Computed values

| formula | symmetry | case | theory | remark | result | measured |
|---|---|---|---|---|---|---|
| Ta2CSi | R-3m | - | PET-OMat-S (machine-learned potential) | - | single-crystal elastic constant C44 17.01 GPa; polycrystalline Poisson's ratio ν (Hill average) 0.423; aggregate compressional wave velocity VP 4.493 km/s; vt (polycrystal) 1.637 km/s; Debye temperature from elastic wave velocities 229.3 K | - |
| Y3GaAl4O12 | R3 | - | SevenNet-l3i5 (machine-learned potential) | - | bulk modulus B 161 GPa | - |
| Sr3AsCl3 | Pm-3m | on the lattice of Sr3PCl3 | DFT (PBEsol) | - | effective mass of electrons 0.39 m_e | - |
| AgGaSeTe | Cc | (001) biaxial strain, ε = +1.2% | GLLB-SC | - | effective mass of electrons 0.07 m_e | - |
| YZnSn | Imma | - | PET-OMat-S (machine-learned potential) | - | volume 22.7 Å^3/atom | - |
| HfTiO4 | R-3m | under 20 GPa pressure | rVV10 | - | harmonic average of the effective mass of holes over crystal directions 0.658 m_e | - |
| In2AsSb | P4mm | started as Pmm2 | PBEsol+D3(BJ) | doubtful: it includes the strain energy of another functional's geometry | structural energy difference relative to the P4mm form 0.06 meV per atom | - |
| alpha-NaOH | Cmcm | - | CHGNet 0.3.0 (machine-learned potential) | - | volume 11.3 Å^3/atom | NaOH (P21/m): volume = 10.98 Å³/atom (diffraction) |
| WTe2 | - | 2D slab | HSE06@PBE | - | EA 3.11 eV | - |
| MnFe2Pt9 | P4/mmm | - | DFT-LDA | - | formation energy -0.19 eV per atom | - |
| GeBiGaTe4 | I-4m2 | - | PET-OMAD-S (machine-learned potential) | - | formation energy -0.03 eV per atom | - |
| Nb | Im-3m | - | CHGNet 0.3.0 (machine-learned potential) | - | volume 18.5 Å^3/atom | volume = 18.56 Å³/atom (diffraction) |
| CaIn2Si2 | P4mm | (001) biaxial strain, ε = +1% | PBE+D3 | - | calculated VBM–CBM gap 0.00 eV | - |
| β-HgS | F-43m | - | DFT (PBEsol) | - | G_VRH 15.89 GPa; aggregate Young's modulus Y (VRH) 43.81 GPa; energy relative to the P63mc (form 1) phase -2.03 meV per atom; polycrystalline Poisson's ratio ν (Hill average) 0.379; aggregate compressional wave velocity VP 3.279 km/s; vt (polycrystal) 1.449 km/s | HgS (cinnabar, P3121): longitudinal speed of sound = 2.4 km/s, transverse speed of sound = 1.27 km/s |
| WMoO6 | Imma | +3% biaxial strain in the (001) plane | DFT (PBEsol) | doubtful: the gap is so narrow that the bands may be crossed or inverted | calculated VBM–CBM gap 0.11 eV | - |
| AuSe2NbO7 | Cmcm | - | PBE+D3(BJ) | - | volume 14.2 Å^3/atom | - |